DFT results

compound, symmetry, case, method, remark, result, observed
NaLiHg, P-6m2, -, DFT-r2SCAN, -, cell volume per atom 23.2 Å³ per atom, -
InScSTe2, -, "nanosheet, biaxially strained in plane by +1%", DFT (LDA), -, min. optical phonon freq. at Γ (imag. as negative) 17.81 cm-1, -
Ge2SeTe, "Cm, #8", -, DFT (LDA), doubtful, hole effective mass (harmonic mean over directions) 0.078 m_e, -
LiFe6In3Sb3, "P-6m2, #187", -, DFT-PBEsol, -, cell volume per atom 16.2 Å³ per atom, -
orthorhombic barium difluoride, "Pnma, #62", -, DFT-r2SCAN, without LO-TO splitting, maximum zone-center phonon frequency (no LO-TO splitting) 338 cm-1, "BaF2 (fluorite, Fm-3m): highest zone-centre phonon 240.9 cm⁻¹ (single crystal, 300 K, Raman spectroscopy)"
2H-tantalum disulphide, -, -, DFT (LDA), -, min. optical phonon freq. at Γ (imag. as negative) 35.25 cm-1, -
CuIn2, "I4/mmm, #139", -, DFT (LDA), -, mean density of states in a window of roughly ±0.2 eV centred on EF 0.354 states/eV per atom; Fermi-surface average of vF 12.28 10⁵ m/s, -
LaFe2Ge2, "I4/mmm, #139", -, LAK, doubtful: it includes the strain energy of another functional's geometry, ΔEf -0.01 eV per atom, -
Ba2HfPbO6, P4/mmm, -, DFT (LDA), -, "calculated direct gap Eg,dir 1.571 eV", -
19H-carborundum, -, (10-10) in-plane biaxial strain of +0.5%, SevenNet-0 (machine-learned potential), -, strain energy Es 0.691 meV/atom; average in-plane stress (tensile positive) 2.096 GPa, -
GaAlSb2, F-43m, -, optB88-vdW, -, electron band mass 0.04 m_e, -
chalcopyrite cadmium germanium diarsenide, -, "(001)-plane biaxial strain: +1.5%, cell clamped out of plane", DFT (LDA), -, min. optical phonon freq. at Γ (imag. as negative) 47.50 cm-1, -